rock-salt ScN [Fm-3m], (110) surface, 9.5 Å film by DFT (LDA) -> electron affinity 2.98 eV
Ga₃Al₂Sb₅(100) surface [I4̄m2], 6.6 Å thick by PBE+D3(BJ) -> electron affinity 4.45 eV
HfGeTe₄(110) surface [Cmc2₁], 3.8 Å thick by PBE0@PBE -> electron affinity 3.11 eV
Pb₂SnSe₂Te(010) surface [Imm2], 9.3 Å thick by AM05 -> electron affinity 3.72 eV
wurtzite GaN [P63mc], (10-10) surface, 11.0 Å film by HSE06@PBE -> electron affinity 3.70 eV; vs expt.: electron affinity = 4.06 eV ((10-10) face, scanning tunnelling spectroscopy in vacuum)
AsSbSTe2 [R3m], sheet, 2 layers by PBE+D3 (remark: doubtful) -> electron affinity 3.93 eV
GeSb₂S₄, neutral vacancy on the germanium sublattice in a sheet, 28-atom host supercell by DFT (LDA) (remark: doubtful) -> electron affinity 5.80 eV
ferroelectric lithium tantalate(112̄0) surface [R3c], 7.7 Å thick by DFT-PBE -> electron affinity 3.81 eV
NbSiC2 [R3m], (11-20) surface, 6.4 Å film by DFT-PBEsol -> electron affinity 4.11 eV
hexagonal-diamond Ge [P63/mmc], (10-10) surface, 13.9 Å film, hydrogen-capped by hybrid DFT (HSE06) -> electron affinity 3.45 eV
Al₄P₂AsSb(112̄0) surface [R3m], 10.0 Å thick by revPBE+D3(BJ) -> electron affinity 4.49 eV
BaAl₂Si₂(010) surface [Pnma], 4.3 Å thick by DFT-PBE -> electron affinity 3.20 eV
WMoSe₄ [C2/m], freestanding sheet, 2L by PBE+D3(BJ) -> electron affinity 3.84 eV
CdCl₂ (cadmium chloride) [R3̄m], freestanding sheet, 5L by HSE06@PBE -> electron affinity 3.97 eV
Ga2AlPAs2 [P3m1], (11-20) surface, 7.9 Å film by HSE06@PBE -> electron affinity 3.88 eV
NbVO5 [Cm], (010) surface, 9.3 Å film by DFT (LDA) -> electron affinity 5.31 eV